* ordered PdTe0.5Se1.5 (space group No. 7): hybrid DFT (HSE06) density of states within about 0.4 eV of the Fermi level 0.448 states/eV per atom
* MoW3Ta3 (space group No. 160), rhenium atom occupying a molybdenum lattice site, 1 in 4: DFT (PBEsol) density of states within about 0.4 eV of the Fermi level 0.546 states/eV per atom
* Bi2LaSb2 (space group No. 63), (100) surface plane, 9.0 Å film: PET-OMat-S (machine-learned potential) surface energy 0.46 J/m²
* Rb2AuCl (space group R-3m), (10-10) surface, 6.8 Å film: r2SCAN+D3(BJ) ionization energy 4.34 eV
* InIrO4 (space group No. 13), (001) surface plane, 7.9 Å film: HISS+SOC (remark: doubtful: it includes the strain energy of another functional's geometry) surface energy 1.50 J/m²
* Sr2TeH2 (space group No. 139): DFT (r2SCAN) (remark: doubtful) electron effective mass 0.42 electron masses
* AgAu3La2Si4 (space group No. 115), palladium atom occupying a gold lattice site (5-fold site), 1 in 12: DFT (PBEsol) density of states within about 0.4 eV of the Fermi level 0.339 states/eV per atom
* Bi2Te2Se (space group P21/m): hybrid DFT (HSE06) calculated band gap 0.78 eV; vs experimental value: Bi2Te2Se (kawazulite, rhombohedral tetradymite-type, R-3m): band gap 0.3 eV (single crystal, 295 K, infrared reflectance with Kramers-Kronig analysis)
* Ti8C2N3 (space group C2/m), (110) surface, 15.3 Å film: DFT (r2SCAN) work function 3.33 eV
* Pb2Sn2SeSTe2 (space group Pmm2): PET-OMAD-S (machine-learned potential) (remark: doubtful: the cell and its end members may not have kept one structure) energy of mixing from PbSnSeTe and PbSnSTe in the Pmm2 structure 5.975 meV/atom
* SnInPd4Ca2 (space group No. 164), neutral calcium on the tin site, 32-atom cell: hybrid DFT (HSE06) density of states within about 0.4 eV of the Fermi level 0.378 states/eV per atom
* Co2FeGe2 (space group No. 51), antimony atom occupying a germanium lattice site (9-fold site), 25% Sb: LDA (VWN) density of states within about 0.4 eV of the Fermi level 0.968 states/eV per atom, spin polarisation near the Fermi level -31.19 %, net spin moment of the cell 4.947 μB, largest spin moment on one atom 2.143 μB
* Ga2La2Mg (space group No. 127), zinc atom occupying a gallium lattice site, 1 in 12: DFT (PBEsol) density of states within about 0.4 eV of the Fermi level 1.073 states/eV per atom
* In3Co2 (space group No. 164), neutral cobalt vacancy, 30-atom cell: DFT (PBEsol) density of states within about 0.4 eV of the Fermi level 0.955 states/eV per atom, spin polarisation near the Fermi level -13.20 %, largest spin moment on one atom 0.359 μB
* CsAc2F7 (space group Cmmm), (100) surface, 7.8 Å film: hybrid DFT (HSE06) surface energy 0.32 J/m²
* Nb3TaHf4N8 (space group No. 6), neutral tantalum on the niobium site (site 3 of 3), 32-atom cell: DFT (PBEsol) density of states within about 0.4 eV of the Fermi level 0.274 states/eV per atom